Computed values

Compound  Space group  Case  Functional  Remark  Result  experimental value
TiNbRh4Al2  Pmm2  -  LAK  doubtful: it includes the strain energy of another functional's geometry  ΔEf -0.63 eV/atom  -
NaRhS2  P-3m1  -  r2SCAN+D3(BJ)-ATM  -  electron effective mass m* 0.40 mₑ  -
TiZr2Se3S3  P1  on the lattice of HfZr2Se3S3  HSE06+D3(BJ)  -  computed direct band gap 1.365 eV  -
Cd4HgZnS6  P3m1  on the lattice of Cd4HgZnSe6  TASK  -  computed E_gap 1.55 eV  -
Rb2Au2SeS  Amm2  -  r2SCAN+D3(BJ)  -  maximum zone-centre vibrational frequency of the computational cell 329.1 cm⁻¹; alloy formation enthalpy from the Cmcm parent compounds RbAuS and RbAuSe 2.246 meV per atom  -
Mg3BN3  P4/mmm  +2% uniaxial strain along [001]  PET-OMAD-S (machine-learned potential)  -  E_strain 3.138 meV per atom; uniaxial tensile stress (negative in compression) 4.717 GPa  -
Ba2AgCu  R3m  -3% biaxial strain in the (11-20) plane, other dimensions held  BEEF-vdW  -  mean density of states in a window of roughly ±0.2 eV centred on EF 0.734 states/eV per atom; average Fermi velocity 3.479 10⁵ m/s; E_strain 8.602 meV per atom; average in-plane stress (tensile positive) -1.171 GPa  -
PdSnS4  C2/m  -  r2SCAN+D3(BJ)  -  ΔEf -0.47 eV/atom  -
Cu3Al2  I4/mmm  -  r2SCAN+rVV10  -  mean density of states in a window of roughly ±0.2 eV centred on EF 0.218 states/eV per atom  -
GaAl2N3  Imm2  -1% biaxial strain in the (001) plane  r2SCAN  -  computed direct band gap 3.868 eV  GaAl2N3 (alloy, P63mc): band gap = 4.87 eV (film, optical transmittance and reflectance)
TiSe2  P6_3mc  +0.8% biaxial strain in the (0001) plane  PBEsol+DMFT  -  highest long-lived on-site d-electron moment in the paramagnetic (PM) phase 0.007 μB; largest unscreened (instantaneous) d-shell local moment 1.462 μB; QP mass enhancement 1.103  -
MgTa2O6  Amm2  -  HISS  -  wavenumber of the lowest-lying optical phonon at the Brillouin zone centre (negative if imaginary) 66.18 cm⁻¹  -
VPd3Cu2  P4/mmm  -  MS-PBEl  -  ΔEf -0.19 eV/atom  -
MgCoGe  P4/nmm  +0.75% biaxial strain in the (001) plane  rev-vdW-DF2  -  mean density of states in a window of roughly ±0.2 eV centred on EF 0.679 states/eV per atom; E_strain 0.943 meV per atom; average in-plane stress (tensile positive) 1.176 GPa  -
PbSn4SeTe4  I4/mmm  -  PBEsol  -  bulk elastic modulus 48 GPa  -
RbMgAgTe2  I-4m2  -  LDA  -  atomic volume 29.4 Å^3/atom  -
SrLi2SiTe4  I-42m  +2.4% biaxial strain in the (001) plane  HSE06  -  computed E_gap 1.35 eV  -
AuGa7  Fm-3m  -  r2SCAN  -  computed E_gap 0.00 eV  -
BaSrAuSb  F-43m  -  LDA  -  atomic volume 30.3 Å^3/atom  -
V3Fe5  R32  on the lattice of Mn3Fe5  PBEsol  -  computed E_gap 0.00 eV  -
Hf2RhAg3  P4mm  -  r2SCAN  -  mean density of states in a window of roughly ±0.2 eV centred on EF 0.563 states/eV per atom  -
Nb2MoRu4Rh  P4/mmm  -  MACE-MPA-0 (machine-learned potential)  without LO-TO splitting  highest optical phonon frequency at Γ 200 cm⁻¹  -
Zr2TiNbGe2  P-4m2  -  vdW-DF2  -  mean density of states in a window of roughly ±0.4 eV centred on EF 0.694 states/eV per atom; alloy formation enthalpy from the P4/nmm parent compounds ZrTiGe and ZrNbGe -11.25 meV per atom  -
Sr4Au4Bi3Sb  P-43m  -  PBEsol  -  ΔEf -0.73 eV/atom  -